Computed values

We ran DFT-PBEsol on Ta<sub>3</sub>Pd (#65) and found that its mean atomic volume is 16.8 A^3/atom.

When LaZn<sub>4</sub>Ga<sub>2</sub> (#65) (under 5 GPa pressure) is calculated with DFT (r2SCAN), the mean atomic volume is 17.0 A^3/atom.

When CoRhAg<sub>14</sub> (#65) is calculated with DFT-PBEsol, the mean atomic volume is 16.1 A^3/atom.

When Sr<sub>2</sub>Ag<sub>2</sub>CoO<sub>2</sub>Se<sub>2</sub> (#139) is calculated with DFT-PBEsol, the mean atomic volume is 17.4 A^3/atom.

Measurements on unstrained Sr2Zn2As3 (C2/m) find a volume of 23.86 Å³/atom (173 K, diffraction). We ran DFT-PBEsol on Sr2Zn2As3 (C2/m) (-1.2% biaxial strain in the (001) plane) and found that its mean atomic volume is 23.0 A^3/atom.

We ran DFT-PBEsol on SnCd<sub>4</sub>S<sub>3</sub>Se<sub>2</sub> (#160) and found that its mean atomic volume is 27.5 A^3/atom.

We ran MACE-MPA-0 (machine-learned potential) on In<sub>3</sub>Al<sub>2</sub>GaN<sub>5</sub>As (#8) ([010] axis strained uniaxially by -1%) and found that its mean atomic volume is 14.9 A^3/atom.

When NaSr<sub>2</sub>Fe<sub>2</sub>N<sub>3</sub> (#15) ([100] axis strained uniaxially by -4.5%) is calculated with PET-OMat-S (machine-learned potential), the mean atomic volume is 16.0 A^3/atom.